DFT results

- Cd2ZnS2Te [P3m1], +1.5% uniaxial strain along [1-100]: DFT-HSE06 calculated electronic band gap 0.5 eV
- As2SO2 [C2], ε_biax = +4.5% in the (001) plane, all other strains zero: HSE12 calculated electronic band gap 3.9 eV
- lanthanum yttrium copper oxide LaYCu2O4 [P-3m1]: DSH calculated electronic band gap 4.8 eV
- Pd2AlSn intermetallic [P2_1/c]: HISS+SOC calculated electronic band gap 0.0 eV
- stannite ZnCu2GeTe4: DFT-HSE06 calculated electronic band gap 0.4 eV
- Mg2Zn4S5Te [P3]: DFT-r2SCAN calculated electronic band gap 2.9 eV
- cesium iron antimonide CsFeSb [P4/nmm]: DFT (LDA) calculated electronic band gap 0.0 eV
- MnPt7 intermetallic [I4/mmm], +2.25% axial strain in the [001] direction: PBEsol+DMFT calculated electronic band gap 0.0 eV
- WCuO3F2 [P2_1/m], at 8 GPa: DFT-HSE06 (remark: doubtful: the k-points may have missed a band edge, or a crossing of bands) calculated electronic band gap 4.3 eV
- Ta3FeCo7Sn intermetallic [R3m], at 12 GPa: optB88-vdW+SOC calculated electronic band gap 0.0 eV
- Ru2Co2Ni3 intermetallic [Cmmm]: DFT-HSE06 calculated electronic band gap 0.0 eV
- Sb2Se2S [R3m]: DFT-HSE06 calculated electronic band gap 0.5 eV; vs experiment: Sb2Se2S (alloy, Pnma): band gap = 1.25 eV (nanostructure, optical absorption)
- Cd2Ta2O7 (cadmium pyrotantalate) [C2/m], at the lattice parameters of Ca2Ta2O7: DFT-r2SCAN calculated electronic band gap 3.6 eV; vs experiment: unstrained Cd2Ta2O7 (Fd-3m): band gap = 3.35 eV
- WHfSi2C4 [P3m1], P3m1 ordered phase, 10% dissimilar pairs: MS-PBEl calculated electronic band gap 0.0 eV
- Nb3Ag intermetallic [Pm-3n]: HSEsol calculated electronic band gap 0.0 eV; vs experiment: Nb3Ag (phase not stated): band gap = 0 eV (a metal, no gap)
- vanadium gallium carbide V3GaC [Cmcm]: rSCAN calculated electronic band gap 0.0 eV
- 4H-silicon carbide, +4.5% shear deformation between [1-100] and [11-20]: DFT-PBEsol calculated electronic band gap 1.7 eV; vs experiment: unstrained SiC (4H, P63mc): band gap = 3.25 eV (indirect)
- Sr2PtHg [R3m]: DFT-HSE06 calculated electronic band gap 0.0 eV
- nickel tantalum selenide NiTa2Se6 [C2/m], at 1.5 GPa: DFT-HSE06 calculated electronic band gap 0.0 eV
- bismuth molybdenum nitride BiMoN3 [Ama2], +1% axial strain in the [100] direction: DFT-PBEsol calculated electronic band gap 0.5 eV
- Li2LaRuO6 [Fm-3m]: PBEsol+DMFT calculated electronic band gap 0.0 eV
- Sn2ZrS4Te2 [P-3m1]: SCAN calculated electronic band gap 0.0 eV
- CoPt2Cu3 intermetallic [Pmmm]: DFT-HSE06 calculated electronic band gap 0.0 eV
- TiNi2Pt intermetallic [P4/mmm], ε_biax = +3% in the (001) plane, all other strains zero: rSCAN calculated electronic band gap 0.0 eV